First-principles data

Calculations on Ni2AgAl [Fm-3m] with GGA-PBEsol yield a ΔEf of -0.21 eV/atom.
With GGA-PBE, we obtain for Ag2 In1 [Cm, no. 8] (+2.4% equibiaxial strain in (001), other strain components zero) a density of electronic states g(E) within roughly 0.2 eV on either side of the Fermi level of 0.267 states/eV per atom, an elastic strain energy of 10.18 meV/atom and an average in-plane stress (tensile positive) of 3.183 GPa.
Calculations on Ga3 In3 O12 W1 [R3, no. 146] ((0001) biaxial strain, ε = -2%) with r²SCAN+rVV10 yield an atomic volume of 11.0 Å3/atom.
With SevenNet-l3i5 (machine-learned potential), we obtain for polydymite (trinickel tetrasulfide) ((001) biaxial strain, ε = -0.8%) an atomic volume of 14.8 Å3/atom. When unstrained Ni3S4 (Fd-3m) is measured, the volume is 16.05 Å³/atom (diffraction).
With DFT-LDA, we obtain for a sheet of SnHfSSe3 a calculated energy gap of 0.00 eV.
With GGA-PBEsol, we obtain for KScHf2O6 [Amm2] a calculated minimum direct energy gap of 3.643 eV.
Calculations on Hf1 O2 Pb1 S1 [P4/mmm, no. 123] (15 GPa) with GGA-PBE (remark: doubtful) yield a hole eff. mass (directional harmonic avg.) of 0.183 m0.
With GGA-PBEsol, we obtain for MgCr2S4 [Fd-3m] a magnetic moment per atom of 0.86 Bohr magnetons per atom.